DFT results

vdW-DF predicts that AlGa₂N₃ (space group No. 8) ((100) biaxial strain, ε = +4.5%) has a calculated direct band gap of 2.091 eV. Experiment gives AlGa2N3 (alloy, P63mc) a band gap of 4.09 eV (film, photoluminescence peak).
HSE06 gives AlN (space group Fm-3m) a calculated direct band gap of 7.161 eV. Measurements on AlN (F-43m) find a smallest direct gap of 5.93 eV (film, spectroscopic ellipsometry).
PBE+D3(BJ) gives InTe (space group No. 187) a calculated direct band gap of 0.189 eV. Experiment gives InTe (I4/mcm) a band gap of 0.22 eV (polycrystal, optical absorption).
HSE06@PBE predicts that Zn₂MgO₃ (space group No. 156) ((0001) biaxial strain, ε = +1.5%) has a calculated direct band gap of 2.998 eV. When Zn2MgO3 (alloy, P63mc) is measured, the band gap is 3.99 eV (film, optical transmission).
GW (G0W0@LDA) predicts that alpha-CaF₂ ((001) biaxial strain, ε = -2%) has a calculated direct band gap of 11.41 eV. Experiment gives unstrained CaF2 (Fm-3m) a smallest direct gap of 12.1 eV (far-UV reflectance).
HSE06 predicts that chalcopyrite AlAgSe₂ has a calculated direct band gap of 2.253 eV. In the lab, AlAgSe2 (I-42d) shows a band gap of 2.55 eV (chalcopyrite).
PBEsol predicts that GaInN₂ (space group No. 156) (uniaxially strained by -1.5% along [112̄0], zero transverse strain) has a calculated direct band gap of 0.292 eV. Experimentally, In0.5Ga0.5N (alloy, wurtzite, P63mc) has a band gap of 1.75 eV (film, 295 K, optical absorption).
HSE06@PBE gives MgSn3O4 (space group P4mm) (at 1 GPa) a calculated direct band gap of 2.438 eV.
PBE0 predicts that CuAu-I-type Ga₂AsSb ((001) biaxial strain, ε = +2.4%) (remark: doubtful: the run may have ended in a false, metastable or unconverged electronic or spin state) has a calculated direct band gap of 0.346 eV. Measurements on unstrained GaAs0.5Sb0.5 (alloy, F-43m) find a band gap of 0.81 eV.
PBE0@PBE predicts that Cs₂TeCl₃I₃ (space group No. 160) has a calculated direct band gap of 3.500 eV.
PBE gives Au2BiS3 (space group P21/c) (on the lattice of Cu2BiS3) a calculated direct band gap of 0.736 eV.
PBE0@PBE predicts that LiNbO2 (space group P63/mmc) (+3% biaxial strain in the (0001) plane) has a calculated direct band gap of 2.900 eV.